Simulation summary

1. ScInS3, substitutional La on the Sc site in a sheet, 1 in 4: SCAN (remark: doubtful) ionization energy 6.72 eV
2. GaAl3N2P2(010) (space group #8), 3.5 Å film: hybrid DFT (HSE06) ionization energy 6.26 eV
3. Sc3Ga2N5 (space group Immm), (001) surface, 7.7 Å film: rMS-RPBEl ionization energy 2.58 eV
4. CaO2 (space group Immm), (001) surface, 13.7 Å film: DFT (PBEsol) ionization energy 3.89 eV
5. MgCd3STe3 (space group P3m1), (11-20) surface, 6.7 Å film: DFT (PBEsol) ionization energy 5.53 eV
6. NbCoP(010) (space group #62), 7.1 Å film: DFT (r2SCAN) ionization energy 4.38 eV
7. Ag2Cr2SiS6 (space group C2/m), (010) surface, 15.4 Å film: MS1 (remark: not the ground state) ionization energy 5.39 eV
8. SrAgBiSe3(010) (space group #11), 6.3 Å film: HISS+SOC ionization energy 5.36 eV
9. delta-gallium selenide (space group #186), two-dimensional (2D) nanosheet, 2 layers: DFT-LDA ionization energy 5.46 eV [experimental value: GaSe (P-6m2): ionisation energy = 5.4 eV (ultraviolet photoemission in ultrahigh vacuum)]
10. scandium(III) selenide(010) (space group #11), 13.3 Å film: hybrid DFT (HSE06) ionization energy 6.23 eV
11. Ag2GeS2Se(100) (space group #36), 11.8 Å film: r2SCAN+D3(BJ) ionization energy 5.71 eV
12. Nb2Mo2S3Se5 (space group #8), two-dimensional (2D) nanosheet, 2 layers: HSE06+D3(BJ) (remark: doubtful) ionization energy 6.07 eV